Calculated properties

At the r2SCAN+SOC level, Ta₈Ru₃Cd [P4/mmm] shows a volume per atom of 17 A^3/atom. When CdTe (cubic, F-43m) is measured, the density is 5.85 g/cm³. At the HSE06 level, cadmium telluride [P4₂/mnm] shows a lattice constant a of 7.994 Å, a cell length c of 4.661 Å, a D_calc of 5.352 g/cm^3, an average distance from each atom to its closest neighbor of 2.818 Å, a d_min(Cd–first shell) of 2.818 Å and a d_max from Cd to its first coordination shell of 2.877 Å. At the r2SCAN+rVV10 level, CdSnSSe [Pmm2] (at 2 GPa) shows a lattice constant a of 3.929 Å, a b-axis lattice constant of 4.034 Å, a cell length c of 11.55 Å, a D_calc of 6.205 g/cm^3, an average distance from each atom to its closest neighbor of 2.682 Å and a d_min(S–first shell) of 2.554 Å. At the r2SCAN+D3(BJ) level, C₁₀H₁₀I₂CdN₆O₂ [P1̄] shows a hole conductivity effective mass (directional harmonic mean) of 0.873 mₑ. According to r2SCAN, ScHfN [P-6m2] (at 10 GPa) has a DOS within ~0.2 eV of EF of 0.329 states/eV per atom. According to HSE12, SrAg2SiTe3Se [P1] has a calculated minimum vertical band gap of 0.705 eV and a hole conductivity effective mass (directional harmonic mean) of 0.277 mₑ. At the PBEsol level, ordered In₀.₂₅Ga₀.₂₅Al₀.₅P₀.₅Sb₀.₂₅As₀.₂₅ [Cm] (-2% biaxial strain in the (010) plane) shows an E_strain of 8.079 meV per atom and an average in-plane normal stress (+ tensile, − compressive) of -2.684 GPa. At the r2SCAN level, AuCu₂GaS₄ [Ama2] shows a D_calc of 5.673 g/cm^3, an average distance from each atom to its closest neighbor of 2.285 Å, a lattice constant a of 7.463 Å, a b-axis lattice constant of 7.480 Å and a cell length c of 10.95 Å. According to PBEsol, UPd2Si2 [I4/mmm] (+3.6% biaxial strain in the (001) plane) has an out-of-plane strain normal to (001) of -3.770 %. At the PBEsol+SOC level, MoCu₅ [P6̄2m] shows a DOS within ~0.2 eV of EF of 0.532 states/eV per atom. According to PET-OMat-S (machine-learned potential), Ru₂Sn₃Pb [Fmm2] has a heat of formation of 0.0 eV atom⁻¹. According to r2SCAN, Ni₅Cu [P6̄m2] has a bulk modulus K of 194 GPa. At the WC level, Ni₆HfGe₄ [P6̄m2] shows a heat of formation of -0.4 eV atom⁻¹. According to HSE06+D3(BJ), C₂H₆Br₅SeTa [Cmc2₁] (+1.6% biaxial strain in the (100) plane) has a calculated band-gap energy of 2.9 eV. In the lab, unstrained CuV2O6 (triclinic, P-1) shows an ordered moment of 0.7 μB (for Cu, 0 K, powder neutron diffraction with NMR extrapolation). At the PBEsol level, copper metavanadate [P1̄] (-1.6% biaxial strain in the (001) plane) shows a largest atomic spin magnetic moment of 0.562 μB, an E_strain of 2.357 meV per atom and an average in-plane normal stress (+ tensile, − compressive) of -1.796 GPa. According to vdW-DF3-opt1, MoPd₃ [P6₃/mmc] has a volume per atom of 15 A^3/atom.